Simulation summary

Formula & Symmetry & Case & Method & Calculated band gap [eV] & experiment \\
\hline
ZnGeN2 & P3m1 & +0.75% biaxial strain in the (0001) plane & PBE+D3(BJ) & 0.0 & unstrained ZnGeN2 (Pna21): band gap 3.42 eV (powder) \\